Computed values

Within r²SCAN, AlCaNbO6Sr (F-43m, #216) is found to have a highest phonon frequency at q = 0 for the cell used in the calculation of 876.9 cm-1.
Y2CuPd (Fm-3m) was studied in MS2, where its E_form equals -0.5 eV per atom.
Within PBEsol on HSE06 bands with spin–orbit coupling, 3R-MoTe2 is found to have a 300 K hole mobility μp, avg. over crystal directions of 63.95 cm²/(V s), a hole mobility in the ab plane at 300 K of 84.31 cm²/(V s) and a ⟨μh⟩ in the strained plane (300 K) of 84.31 cm²/(V s).
In4SSeTe4 (Pm) (on the lattice of Sb4SSeTe4) was studied in DFT-LDA, where its mean density of states in a window of roughly ±0.2 eV centred on EF equals 0.245 states/eV per atom.
Within GGA-PBEsol, KLi2RbSe2 (P4mm, #99) is found to have a lowest optical phonon frequency at Γ (imaginary shown as negative) of 77.95 cm-1, a ⟨ε∞⟩ of 4.171, a long-wavelength index of refraction (isotropic average) of 2.042 and a signed birefringence (nε − nω) of -0.054.
Nb10PbSi (C2/m, #12) was studied in GGA-PBEsol (remark: without LO-TO splitting), where its highest-frequency Γ mode without LO–TO splitting equals 284 cm-1.
Within r²SCAN+SOC, AlCV2 (R-3m, #166) is found to have a V/N of 12 Å³/atom.
Within r²SCAN, GaInY (P3m1, #156) (remark: doubtful: it relaxed to a cell whose proportions differ from the given one's by over 8%) is found to have a mean density of states in a window of roughly ±0.2 eV centred on EF of 0.369 states/eV per atom and a mean Fermi velocity ⟨vF⟩ of 6.376 10⁵ m/s.
AlSiY (P-62m, #189) was studied in r²SCAN, where its mean density of states in a window of roughly ±0.2 eV centred on EF equals 0.301 states/eV per atom.
Hg3S2SeTeZn (Cm, #8) was studied in Stillinger-Weber (force field), where its bulk modulus K equals 62 GPa.
NO3Sr2Ta (Cmcm, #63) was studied in LMBJ (remark: doubtful), where its reciprocal of the direction-averaged inverse hole effective mass equals 0.655 m₀.
B4 MgSe (+2.4% equibiaxial strain in (10-10), other strain components zero) was studied in evGW0@PBEsol, where its calculated electronic band gap equals 4.0 eV. When unstrained MgSe (zinc blende, F-43m) is measured, the band gap is 4.05 eV (300 K).
AlMoV4 (P4/mmm, #123) was studied in HSE, where its E_form equals -0.2 eV per atom.
Within rSCAN, Al4As3Sb (Amm2) is found to have a reciprocal of the direction-averaged inverse hole effective mass of 0.248 m₀.
Within GGA-PBEsol, ScPtSb (F-43m) (on the lattice of YPtSb) is found to have an avg. NN distance rNN of 2.827 Å and an average distance from the Sc site to its 4 nearest neighbors of 2.827 Å.
GePRb (R3m, #160) was studied in TASK, where its reciprocal of the direction-averaged inverse hole effective mass equals 0.574 m₀.
GeO4Ti (C2221, #20) was studied in MACE-MPA-0 (machine-learned potential), where its V/N equals 20 Å³/atom.
Within r²SCAN, CMgY3 (Pm-3m, #221) (at the lattice parameters of MgY3O) (remark: without LO-TO splitting) is found to have a highest-frequency Γ mode without LO–TO splitting of 264 cm-1.
Within GGA-PBEsol, IrMoRhW (Pmmm, #47) is found to have a lowest optical phonon frequency at Γ (imaginary shown as negative) of 120.5 cm-1, a λep of 0.335 and a 300 K electron mean free path of 12.90 nm.
Within OFR2, AsCuPdSe (P4/nmm, #129) is found to have a mean density of states in a window of roughly ±0.2 eV centred on EF of 0.349 states/eV per atom.
Within GGA-PBEsol, nine-layer rhombohedral BaO3Ru (applied [1-100]–[11-20] shear of +1.8%) (remark: without LO-TO splitting) is found to have a highest-frequency Γ mode without LO–TO splitting of 685 cm-1. As measured, unstrained BaO3Ru (9-layer polytype, R-3m) has a highest zone-centre phonon of 625 cm⁻¹ (single crystal, 300 K, Raman scattering).
Mn3Co4Ge2 (P-3m1) was studied in DFT-LDA, where its calculated electronic band gap equals 0.0 eV.
Within PET-OMAD-S (machine-learned potential), Cd3PbTe4 (Cm, #8) is found to have an E_form of -0.3 eV per atom.
GaAl3PAs3 (Cm) (-0.5% biaxial strain in the (010) plane) was studied in GGA-PBEsol, where its lowest optical phonon frequency at Γ (imaginary shown as negative) equals 66.07 cm-1, its ⟨ε∞⟩ equals 9.951 and its long-wavelength index of refraction (isotropic average) equals 3.155.
Within HSEsol, Cu3HfSe4 (P-43m, #215) is found to have a mean density of states in a window of roughly ±0.4 eV centred on EF of 0.622 states/eV per atom.
Within DFT-LDA, I3PZn3 (Pm, #6) is found to have an E_form of -0.6 eV per atom.
Within DD-r²SCANH, GdCuO2 (P63/mmc) (-3% biaxial strain in the (0001) plane, other dimensions held) is found to have a net spin moment of 1.8 Bohr magnetons per atom.
Within GGA-PBEsol, BaSrZnSb2 (Cmc21) is found to have a θD from elastic constants of 199.1 K.
HfMoGa (I4mm) was studied in DFT-LDA, where its mean density of states in a window of roughly ±0.2 eV centred on EF equals 0.952 states/eV per atom and its mean Fermi velocity ⟨vF⟩ equals 2.587 10⁵ m/s.
Within HSE, AlNb6W (Cmmm, #65) is found to have a lowest optical phonon frequency at Γ (imaginary shown as negative) of 131.8 cm-1.
Within optB86b-vdW, ZnMoO4 (I41/a) (remark: doubtful: it includes the strain energy of another functional's geometry) is found to have an E_form of -1.9 eV per atom. In the lab, ZnMoO4 (P-1) shows a formation enthalpy of -1139.7 kJ/mol.
Within optB88-vdW, Al8Ir2RhTi (P4/mmm, #123) is found to have an E_form of -0.5 eV per atom.